Simulation summary

Crystal; Space group; Case; Theory; Theoretical energy band gap [eV]; expt.
K₂Au₃; Immm, no. 71; +3.6% biaxial strain in (001), no Poisson relaxation; r²SCAN+D3(BJ); 0.00; -
LiScTe₄; P2₁/c, no. 14; [010], [001] shear strain component = +2.25%; PBEsol; 0.00; -
La₄Y₂O₉; R3, no. 146; +1% biaxial strain in (0001), no Poisson relaxation; B3LYP+D3(BJ)-ATM; 5.84; -
rocksalt AgCl; Fm-3m, no. 225; (111) biaxial strain, ε = +0.8%; PBEsol; 0.70; unstrained AgCl (Fm-3m): band gap = 3.2 eV (indirect)
Sc2Ge2Te5; P-3m1; -; HSE06; 1.11; -
LaScS₃; P3m1, no. 156; -; r2SCAN; 2.16; -
WRu₂; P-3m1, no. 164; -; RPBE; 0.00; -
TlGaSeTe; Fmmm, no. 69; +1.6% uniaxial deformation along [100]; HSE06@PBE; 0.62; -
Sc₂Zr₂O₇; Fd-3m, no. 227; -; r²SCAN0; 4.25; -
VPtSe₄; -; free-standing 2D crystal, lattice fixed to that of ZrPtSe₄; PBEsol; 0.00; -
ordered Si₀.₅Ge₀.₂₅Sn₀.₂₅; P-6m2, no. 187; +2.4% biaxial strain in (0001), no Poisson relaxation; PBEsol; 0.00; -
ordered Ta₀.₅Nb₀.₅P; Cm, no. 8; (010) biaxial strain, ε = +0.8%; PBE; 0.00; -
Pb₄S₂SeTe; Pm, no. 6; -; optB88-vdW; 0.45; -
TaRe; Cmmm; -; PBE; 0.00; -
cubic KNbO₃; -; -; HSE03; 2.50; -
Co₂PdPtCu₄; P4mm, no. 99; P = 15 GPa; PBE; 0.00; -
LiScZn₄Ge₄; P4mm, no. 99; -; r2SCAN; 0.00; -
alpha-Cs₃Sb₂Cl₉; P321, no. 150; P = 6 GPa; HSE06@PBE; 2.40; Cs3Sb2Cl9 (P321) at ambient pressure: optical gap = 2.86 eV (single crystal, 295 K, UV-vis absorption edge)
Cd₄HfSnO₈; P2/m, no. 10; (010) biaxial strain, ε = +1%; PBEsol; 0.64; -
ScN; P6₃mc, no. 186; lattice fixed to that of InN; HSE06; 4.07; unstrained ScN (Fm-3m): band gap = 0.9 eV
hexagonal Na₃Sb; -; -; PBEsol; 0.44; band gap = 1.1 eV (α)
VNb₂N₃; C2/m, no. 12; -; SCAN; 0.00; -
Pd₅AuSn₂; Amm2, no. 38; -; PBEsol; 0.00; -
GeSi7; Amm2; +1% uniaxial strain along [001], other dimensions held; HSE06; 1.11; -